{"compound": "Cu2CdP8", "space_group": "P1", "method": "HSE06", "computed band-gap energy [eV]": 1.25}
{"compound": "K3Mo2O7", "space_group": "I4/mmm, no. 139", "method": "r²SCAN+rVV10", "bulk modulus B0 [GPa]": 115}
{"compound": "half-Heusler YNiBi", "space_group": "F-43m, no. 216", "method": "r2SCAN", "shear modulus μ [GPa]": 55, "E-modulus [GPa]": 136}
{"compound": "YScH2O2", "space_group": "I-42d", "system": "temperature: 300", "method": "Boltzmann equation in r²SCAN", "mean phonon thermal conductivity at 300 K calculated with the r2SCAN functional [W/m·K]": 11.7, "lattice thermal conductivity along the least conductive direction at 300 K (BTE, r2SCAN) [W/m·K]": 11.31, "ratio of maximum to minimum directional lattice thermal conductivity at 300 K from the Boltzmann transport equation with the r2SCAN functional": 1.09, "mean relative phonon linewidth at 300 K (BTE, r2SCAN) [%]": 1.93, "wave-like tunneling fraction of the lattice thermal conductivity at 300 K from the Boltzmann transport equation with r2SCAN [%]": 3.46}
{"compound": "ordered In0.8Ga0.2P", "space_group": "Cmc21, no. 36", "method": "HSE06", "computed minimum direct band gap [eV]": 1.65, "computed Eg (with SOC) [eV]": 1.61, "theoretical density [g/cc]": 4.63, "energy relative to the most stable decomposition products [meV atom⁻¹]": 14, "measured": "In0.8Ga0.2P (alloy, F-43m): band gap = 1.54 eV (single crystal, 300 K, direct, absorption)"}
{"compound": "MoZn3", "space_group": "Pm-3m", "method": "r2SCAN", "lowest principal value of ρe-ph at 300 K from the r2SCAN functional [uOhm cm]": 9.12, "r2SCAN electrical resistivity anisotropy ratio (max/min)": 1.00, "ρph(77 K) from Ziman's formula with r2SCAN [uOhm cm]": 1.06, "r2SCAN phonon-limited TCR at 300 K [% per K]": 0.378, "Drude mean free time of electrons at 300 K from the r2SCAN functional [fs]": 32.6, "plasma energy ħω_p (r2SCAN) [eV]": 4.05}
{"compound": "ferroelectric LiTaO3", "space_group": "R3c", "method": "HSE06", "computed minimum direct band gap [eV]": 5.45, "measured": "smallest direct gap = 4.9 eV (298 K)"}
{"compound": "SrTiN2", "space_group": "P4/nmm, no. 129", "method": "HSE06", "computed minimum direct band gap [eV]": 1.99, "theoretical density [g/cc]": 4.72, "energy relative to the most stable decomposition products [meV atom⁻¹]": -147, "measured": "band gap = 1.63 eV (polycrystal, optical absorption edge)"}